Calculated properties

Compound	Symmetry	Case	Functional	Computed widest gap in the density of states around EF [eV]	Computed energy gap between occupied and unoccupied states [eV]	expt.
molybdenite (MoS2)	P6_3/mmc	neutral S-site vacancy (V_S), 24-atom cell	HSE06@PBE	0.746	0.746	-
ordered Ga0.5Al1.5O3	R3	neutral O-site vacancy (V_O) (site 1 of 2), 40-atom cell	PBE	3.031	3.031	Ga0.5Al1.5O3 (alloy, R-3c): band gap 7.88 eV (film, XPS energy-loss onset)
ZnCdMgS3	P3m1	Se incorporated on the S sublattice (Se_S) (next to 3 Cd and 3 Zn), 1 in 12	PBE+D3	0.609	0.609	-
2H-WSe2	-	neutral interstitial Se (Se_i), under +0.5% of biaxial strain in the (0001) plane, 24-atom cell	HSE06	0.551	0.076	undoped WSe2 (2H, P63/mmc): band gap 1.3 eV (time-resolved ARPES)
ordered AlP0.4As0.6	R3m	Pb incorporated on the Al sublattice (Pb_Al) (site 2 of 5), 1 in 20	HSE03	0.840	0.000	-
AgNa4Cl5	C2/m	S incorporated on the Cl sublattice (S_Cl) (site 3 of 3), 1 in 15	PBEsol	2.420	0.166	-
BeZnS2	P3m1	As substituting for S (next to 3 Be and 1 Zn), under -3% of biaxial strain in the (0001) plane, 1 in 18	PBE	2.661	0.000	-
marcasite RuP2	-	-	r2SCAN	0.628	0.628	optical gap 0.8 eV (single crystal, 298 K, contains 0.85 wt% Sn from flux, optical absorption edge)
defect chalcopyrite In2CdSe4	I-4	neutral interstitial Cd (Cd_i), 35-atom cell	r2SCAN+D4	1.256	0.000	undoped In2CdSe4 (β, I-4): band gap 1.3 eV (indirect, absorption edge)
HfZr2TiO8	P2	-	mBJ	3.951	3.951	-
ordered LiTa0.5Nb0.5O3	R3	neutral O-site vacancy (V_O) (site 1 of 2), 40-atom cell	PBE	3.027	0.427	-
ordered Ge0.5Si0.5O2	Cmmm	Ti incorporated on the Ge sublattice (Ti_Ge), 1 in 4	r2SCAN	2.455	2.455	-
chalcopyrite AlCuS2	I-42d	Cd incorporated on the Cu sublattice (Cd_Cu), 1 in 8	PBE	1.336	0.000	undoped AlCuS2 (I-42d): band gap 3.5 eV (optical absorption and thermoreflectance)
rhombohedral AlBiO3	-	-	PBE0@PBE	4.715	4.715	-
GaP	R-3m	neutral P-site vacancy (V_P), under +0.75% of biaxial strain in the (0001) plane, 28-atom cell	r2SCAN	0.789	0.000	undoped GaP (zincblende, F-43m): band gap 2.25 eV (300 K)
Mg2SnSiN4	I-4	-	HSE06@PBE	3.388	3.388	-
Si2C3	R-3m	B incorporated on the C sublattice (B_C) (next to 4 Si), 5.56% B	RPBE	0.776	0.000	-
TiSi3C4	P-4m2	Sc incorporated on the Ti sublattice (Sc_Ti), 1 in 4	PBE	0.876	0.000	-
wurtzite MgTe	P6_3mc	neutral Te-site vacancy (V_Te), 36-atom cell	PBEsol	1.518	1.518	undoped MgTe (β, wurtzite, P63mc): band gap 3.49 eV (direct)
ordered Mg0.5Hg0.5Se0.25Te0.75	Pmm2	-	HSE06	1.162	1.162	-
Ta2ScLaO8	P1	-	PBE	3.394	3.394	-
tohdite (HAl5O8)	-	neutral O-site vacancy (V_O) (site 4 of 4), 28-atom cell	r2SCAN	4.420	4.420	-
ordered Ge0.75Si0.25	P1	As incorporated on the Ge sublattice (As_Ge) (site 1 of 9), 1 in 27	rSCAN	0.541	0.000	-
tetragonal ZrO2	-	-	rVV10	4.030	4.030	band gap 5.78 eV (tetragonal, direct)
ordered Sn0.2Si0.8C	R3m	neutral antisite Sn on the Si sublattice (Sn_Si) (site 3 of 4), 30-atom cell	r2SCAN	1.389	1.389	-
delafossite AlCuO2	R-3m	Ge incorporated on the Al sublattice (Ge_Al), under +0.8% of biaxial strain in the (0001) plane, 1 in 7	BLYP	1.422	0.000	-
ScAlO3	R32	-	PBE0	7.133	7.133	-
InS	C2/m	neutral interstitial S (S_i), under +1% of biaxial strain in the (001) plane, 36-atom cell	B3LYP	1.774	1.774	undoped InS (β, orthorhombic, Pnnm): band gap 2.07 eV (indirect)
In3P2As	Cm	neutral As-on-P antisite, 30-atom cell	HSE06	0.904	0.904	-
Ge3Si3N8	R3	neutral Ge-on-Si antisite, 28-atom cell	HSE06@PBE	4.488	4.488	-
ordered CaBe2As1.5P0.5	P1	-	PBE	0.632	0.632	-
CdSeO3	Pnma	-	PBEsol+D3(BJ)	3.179	3.179	-